Calculated properties

GGA-PBEsol run on SrLaCuS₃ (Cmcm, no. 63), uniaxial strain ε = -1.6% along [010] finished: V/N = 22.7 Å³/atom
PET-OMAD-S (machine-learned potential) run on orthorhombic perovskite calcium zirconate, uniaxial strain ε = -1.6% along [010] finished: V/N = 12.6 Å³/atom [experiment: unstrained CaZrO3 (Pnma): volume 12.87 Å³/atom (diffraction)]
MACE-MPA-0 (machine-learned potential) run on Sr₂GaNbO₆ (I4/m, no. 87) finished: V/N = 12.7 Å³/atom
r²SCAN run on Ti₇W₅ (Cmmm, no. 65), biaxial ε∥ = -3%, (001) plane finished: V/N = 15.9 Å³/atom
PET-OMat-S (machine-learned potential) run on Co₂Pt₆Ni (Fmmm, no. 69) finished: V/N = 14.2 Å³/atom
GGA-PBEsol run on TiPtGa (P6₃/mmc, no. 194) finished: V/N = 14.9 Å³/atom
r²SCAN+D3(BJ) run on C₇H₃IN₄ (P2₁, no. 4), at p = 3 GPa finished: V/N = 11.3 Å³/atom [experiment: C7H3IN4 (P21) at ambient pressure: volume 13.22 Å³/atom (100 K, diffraction)]
r²SCAN run on GdMn₂Si₂ (I4/mmm, no. 139) finished: V/N = 16.1 Å³/atom